Cr₆Ni₁₆Si₇ G phase / r²SCAN / formation energy: -0.42 eV/atom
monoclinic TlLaCo₂O₆ (P2₁, #4) / r2SCAN+U / net magnetic moment: 0.40 μB/atom
orthorhombic Zr₂BeB₃ (Pmma, #51), treated as non-magnetic / r²SCAN / volume: 11.0 Å³/atom
monoclinic Ca₂AlMoO₆ (P2₁/c, #14) / r2SCAN+U / largest atomic moment: 0.53 μB / magnetisation: 0.11 T / lead of parallel spins over the best other order: 4 meV per magnetic atom
rhombohedral MnPt₃O₇ (R-3, #148) / r2SCAN+U+rVV10 / net magnetic moment: 0.00 μB/atom
tetragonal rubidium tetrabromopalladate(II) (P4/mmm, #123) / GGA-PBE / calculated least direct gap: 1.33 eV
tetragonal Cs₂CoPdF₆ (P4/mmm, #123) / r2SCAN+U fit to orders, Monte Carlo / Néel temperature by the fit to orders: 536 K
cubic perovskite ScRh₃B / GGA-PBE / net magnetic moment: 0.00 μB/atom
rhombohedral RbTlAc₂Te₄ (R-3m, #166) / HSE / calculated least direct gap: 2.72 eV
Na4Co3O8 (P4132) / r2SCAN+U / calculated band gap: 1.60 eV
monoclinic LiVO₂F (Cc, #9) / r2SCAN+U+rVV10 / volume: 9.6 Å³/atom
rutile iron difluoride / r2SCAN+U fit to orders, Monte Carlo / Néel temperature by the fit to orders: 58 K; vs experiment: Néel temperature 78.12 K (57Fe Mössbauer spectroscopy)
tetragonal V₃WMn₈Al₂Si₂ (P4/mmm, #123) / r²SCAN / density: 6.75 g/cm³ / states at Fermi level: 0.33 per eV per atom
orthorhombic iron(III) vanadate (C222₁, #20) / r2SCAN+U / spin polarisation of a current along its best direction: 0.0 % / largest altermagnetic splitting: 0.00 eV / mean altermagnetic splitting: 0.000 eV / lead of the best altermagnetic order over the best other: -2.3 meV per magnetic atom
TlAg5Se3 (P4/nbm), start: HSE06 / GW (G0W0@HSE06) / calculated band gap: 0.45 eV
Ba2CuReO6 (C2/c), no spin / r²SCAN / density: 7.51 g/cm³ / cohesive energy: 5.50 eV/atom
tetragonal LaRh₂Be₂ (I4/mmm, #139), treated as non-magnetic / r²SCAN / formation energy: -0.64 eV/atom
orthorhombic mercury(II) selenide (Pnma, #62) / HSE / calculated least direct gap: 2.25 eV; vs experiment: HgSe (F-43m): band gap 0.0 eV (zero-gap material)
hexagonal Na₉Au (P6₃/m, #176), treated as non-magnetic / r²SCAN / density: 1.97 g/cm³ / cohesive energy: 1.32 eV/atom / states at Fermi level: 0.361 per eV per atom
tetragonal manganese sulphate (I4₁/amd, #141) / r2SCAN+U / largest atomic moment: 4.41 μB / magnetisation: 0.00 T / lead of parallel spins over the best other order: -3 meV per magnetic atom; vs experiment: MnSO4 (Cmcm): ordered moment 4.8 μB (for Mn, at 4.2 K, by neutron diffraction, on a polycrystal)
monoclinic Cu₂ZnB₂S₅ (Cm, #8) / HSE / net magnetic moment: 0.00 μB/atom
monoclinic CsSbSiS₄ (P2₁, #4) / GGA-PBE / density: 3.21 g/cm³ / energy above competing phases: -36 meV/atom / cohesive energy: 3.66 eV/atom
orthorhombic MnFeSe₂ (Pccm, #49) / r²SCAN / volume: 23.8 Å³/atom
double perovskite Pr₂NiMnO₆ / r2SCAN+U / formation energy: -2.78 eV/atom
orthorhombic CsAc₂CuS₄ (Cmcm, #63) / r2SCAN+rVV10 / density: 5.58 g/cm³ / energy above competing phases: 3 meV/atom / cohesive energy: 5.06 eV/atom
delafossite CuCoO2 (R-3m) / HSE / calculated least direct gap: 3.25 eV
tetragonal dibismuth tetroxide (I4₁/a, #88) / r2SCAN+D4 / net magnetic moment: 0.00 μB/atom
cubic Ni₂NbAl (Fm-3m, #225) / the RPA on formation and cohesion (on PBEsol's orbitals) / formation energy by the RPA: -0.42 eV per atom
Tl2BO4F (P-3m1) / r2SCAN+rVV10 / volume: 16.9 Å³/atom
rhombohedral LiCuO₂ (R-3m, #166) / r²SCAN / energy above competing phases: 20 meV/atom
hexagonal Cs₂NaFeF₆ / r2SCAN+U / density: 4.43 g/cm³ / energy above competing phases: -36 meV/atom
hexagonal NaNbO₂ (P6₃/mmc, #194) / GGA-PBEsol / volume: 10.9 Å³/atom